DFT results

r²SCAN gives WOs3 (Pmmn) a ρ of 21.66 g/cm³, an atomization energy per atom of 8.11 eV per atom and an electronic density of states at the Fermi level N(E_F) of 0.742 per eV per atom. r2SCAN+rVV10 predicts that hafnium tantalum selenide (Hf2TaSe6) (P-31m, no. 162) has an E_form of -1.30 eV per atom. In experiments on NaMgF3 (neighborite, Pnma), the density is 3.058 g/cm³ (X-ray density). r²SCAN gives NaMgF3 (Pm-3m) a ρ of 2.95 g/cm³, an E_hull (compound itself excluded from the hull) of 50 meV/atom and an atomization energy per atom of 4.55 eV per atom. HSE06 gives Ca6La14BeSn7O42 (R3, no. 146) a computed E_gap of 5.63 eV. r2SCANh gives Ra3Si2Te2 (P2/c, no. 13) an atomic volume of 44.4 Å^3/atom. When MoP2 (Cmc21) is measured, the bulk modulus is 238 GPa (equation-of-state fit to compression data). r²SCAN predicts that molybdenum diphosphide (MoP2) (Cmc2_1, no. 36) has an incompressibility of 182 GPa. r2SCAN+rVV10 predicts that intermetallic SrSn2Bi (R-3m, no. 166) has an atomic volume of 30.3 Å^3/atom. HSE06 predicts that Ba2La2FeCrTi2O12 (Pm, no. 6) has a computed E_gap of 2.82 eV. r²SCAN gives intermetallic TiCu3 (P6_3/mmc, no. 194) a modulus of elasticity in shear of 34 GPa and a modulus of elasticity in tension of 95 GPa. r2SCAN+U gives beryllium cobalt oxide (BeCo35O36) (Pm, no. 6) a computed E_gap of 1.40 eV. r²SCAN predicts that TlSc8Se3S9 (Cm) has a modulus of elasticity in shear of 23 GPa and a modulus of elasticity in tension of 58 GPa. HSE06 predicts that normal spinel magnesium orthostannate (Fd-3m, no. 227) has an atomic volume of 11.2 Å^3/atom. HSE06 gives LaHfTaO6 (Pna21) a computed E_gap of 5.76 eV. r²SCAN predicts that strontium hafnium selenide (SrHf20Se12) (R-3m, no. 166) has a net magnetic moment μ of 0.00 μB/atom. r²SCAN predicts that intermetallic Zr2NiAl3 (R-3m, no. 166) has a modulus of elasticity in shear of 95 GPa and a modulus of elasticity in tension of 230 GPa. PBEsol predicts that strontium magnesium cadmium phosphide (SrMgCdP2) (Cm, no. 8) has a computed minimum vertical gap between the valence and conduction bands of 1.39 eV. r²SCAN gives V5S9 (P-3m1) an E_form of -1.09 eV per atom. HSE06 gives rubidium copper silicide (RbCuSi2) (Fd-3m, no. 227) a computed E_gap of 0.00 eV. r²SCAN predicts that Na2BiCu4O8 (P2/c) has an E_form of -1.01 eV per atom. r²SCAN gives the (101) surface plane of Sr2TiGeO6 (P4/mmm, no. 123) a specific surface energy of 1.30 J m⁻². an estimate of Ce³⁺'s light (r2SCAN+U ΔSCF and a learned potential's force constants, scaled to measurement) predicts that calcium silicon nitride (CaSiN2) (Pca2_1, no. 29) has a predicted energy of the 5d–4f luminescence of Ce³⁺ of 1.92 eV. As measured, MgS (Fm-3m) has a density of 2.68 g/cm³ (pycnometry) and a cohesive energy of 185 kcal/mol (298 K). r2SCAN+rVV10 gives rock salt magnesium sulfide a ρ of 2.69 g/cm³, an E_hull (compound itself excluded from the hull) of -847 meV/atom and an atomization energy per atom of 4.14 eV per atom. r²SCAN predicts that zirconium oxide (Zr2O) (Imma, no. 74) has an atomic volume of 16.1 Å^3/atom. r²SCAN gives lithium lutetium oxide (LiLuO2) (I4_1/amd, no. 141) an ion-clamped dielectric constant (r²SCAN) of 3.65. BEEF-vdW, on RPBE's structures gives the (0001) surface plane of D024 HfPt3 (slab: large) an adsorption energy ΔE_H calculated with the BEEF-vdW functional of -0.42 eV, a BEEF-vdW adsorption energy of CO of -1.43 eV and a difference in adsorption energies (H minus CO) at the BEEF-vdW level of 1.01 eV. r2SCAN+rVV10 predicts that 2H-germanium carbide has a computed E_gap of 2.67 eV. r2SCAN+rVV10 gives SnGe3(SeO3)8 (P2_1/c, no. 14) a net magnetic moment μ of 0.00 μB/atom. r²SCAN predicts that Ti2CO (Fd-3m, no. 227) has a net magnetic moment μ of 0.00 μB/atom. Experimentally, MgB4 (Pnma) has a volume of 9.04 Å³/atom (diffraction). r2SCAN+rVV10 predicts that magnesium tetraboride (MgB4) (Pnma, no. 62) has an atomic volume of 8.9 Å^3/atom. r²SCAN predicts that the (131) surface of Ba3Cu2ScInO5Te2 (Cmce) (remark: perhaps lowered by a distortion) has a specific surface energy of 0.69 J m⁻². the study of a defect (r2SCAN+rVV10, against HSE06's band edges) gives a Si atom occupying a P lattice site (Si_P) in InAl2AsP2 (Cmc2_1, no. 36) a defect formation energy at mid-gap under the most favorable growth conditions of 1.08 eV. r²SCAN predicts that LiBC7 (Pmmm, no. 47) has a modulus of elasticity in shear of 96 GPa and a modulus of elasticity in tension of 232 GPa.